DFT results

* Ag₂RhBr₆ (P-31m, #162), 2D sheet, 2-layer slab: rVV10 cleaving energy 0.30 J/m²
* Ta₂W₃ (10-11) (R-3m, #166), 15.0 Å thick: r2SCAN meta-GGA average nearest-neighbour interatomic distance 2.705 angstrom, separation of the film's two opposite outermost atomic planes 14.06 angstrom, minimum nearest-neighbour distance 2.637 angstrom
* Sr₃CaFe₄O₁₂ (Amm2, #38), neutral vacancy on the Sr sublattice (site 3 of 3), calculated in a cell of 40 atoms: r2SCAN+rVV10 (remark: doubtful) M_tot per cell 30.56 μ_B
* RbLiHgF₆ (11-20) (P312, #149), 10.8 Å thick: HSE12s+SOC (remark: doubtful: it includes the strain energy of another functional's geometry) surface energy σ -0.10 J/m²
* ScHfPd₆ (P4/mmm, #123), Cu-on-Pd substitution (next to 8 Pd and 4 Sc), 1/24 substitution: PET-OMat-S (machine-learned potential) substitution energy E_sub 0.62 eV
* MAX-phase Ta₂GaC, Bi-on-Ga substitution, 1/8 substitution: HSE06 hybrid DFT substitution energy E_sub 2.28 eV
* Zn₄Al₃ (0001) (P6₃/m, #176), 6.9 Å thick: HSE06 hybrid DFT (remark: doubtful: it includes the strain energy of another functional's geometry) surface energy σ 0.52 J/m²
* Ti5Fe4Ga (P4/mmm): r2SCAN+rVV10 (remark: doubtful: it includes the strain energy of another functional's geometry) ΔEf -0.27 eV atom⁻¹
* LiTiSi2O6 (C2/c), (001) surface, 7.4 Å film: r2SCAN meta-GGA calculated band gap 0.18 eV
* CdCo2F6 (P-31m), (10-10) surface, 9.0 Å film: LDA+U (remark: doubtful: it includes the strain energy of another functional's geometry) surface energy σ 1.15 J/m²
* La₅YO₉ (P31m, #157), Sr-on-La substitution (7-fold site), 1/10 substitution: r2SCAN meta-GGA a-axis length 6.748 angstrom, lattice constant c 6.068 angstrom, avg. dopant–NN distance (7 neighbors) 2.614 angstrom, volume change per atom 0.473 %
* alpha-molybdenum(IV) telluride, Se-on-Te substitution, 2.78% Se doping: r2SCAN+rVV10 a-axis length 3.535 angstrom, lattice constant c 14.17 angstrom, avg. dopant–NN distance (3 neighbors) 2.544 angstrom, volume change per atom -0.472 %
* MgCdZn₂S₄ (I-42m, #121), Hg-on-Zn substitution, 1/8 substitution: HSE06 hybrid DFT calculated largest gap near EF 2.924 eV, calculated highest occupied to lowest unoccupied eigenvalue gap 2.924 eV
* CuNb₂Se₆, 2D sheet: BLYP work function Φ 4.96 eV
* Ti₄C₃O (Cmmm, #65), neutral vacancy on the C sublattice (site 2 of 2), 32-atom cell, chemical potentials of the pure elements: r2SCAN meta-GGA ΔEf 1.19 eV
* RhSn (P6₃/mmc, #194): OFR2 (remark: doubtful: it includes the strain energy of another functional's geometry) ΔEf -0.45 eV atom⁻¹
* AlSiP₃ (Pnma, #62): PET-OMAD-S (machine-learned potential) V/N 17.5 A^3/atom [lab value: volume 17.61 Å³/atom (diffraction)]
* Hf5Ge3 (P63/mcm), Sc substituting for Hf (8-fold site), 1 in 20: HISS density of states within about 0.4 eV of the Fermi energy 0.353 states/eV per atom
* Mn₃Au₄ (110) (I4/mmm, #139), 11.7 Å thick: AM05 (remark: not the ground state) work function Φ 4.55 eV
* BaIr2PdGa4 (R-3m), neutral Ga vacancy (13-fold site), 32-atom cell, from the pure elements: r2SCAN+SOC (remark: doubtful: it includes the strain energy of another functional's geometry) ΔEf 1.95 eV
* Ti₂Pt₂CoCu₃ (Pm, #6): GGA-PBEsol (remark: doubtful: the average over energy may be far from the value at the Fermi level itself, and can even change the other way) density of states within about 0.4 eV of the Fermi energy 0.617 states/eV per atom
* La₂Ir₄CuSi₃ (P-4m2, #115), neutral vacancy on the Ir sublattice (site 1 of 3), calculated in a cell of 30 atoms: r2SCAN meta-GGA density of states within about 0.4 eV of the Fermi energy 0.528 states/eV per atom
* USi₂ (uranium disilicide) (I4₁/amd, #141): GGA-PBEsol ΔEf -0.31 eV atom⁻¹ [lab value: formation enthalpy -129.7 kJ/mol (tetragonal, 298 K)]
* RbKH₂I₄ (I422, #97): evGW@r2SCAN calculated band gap 6.55 eV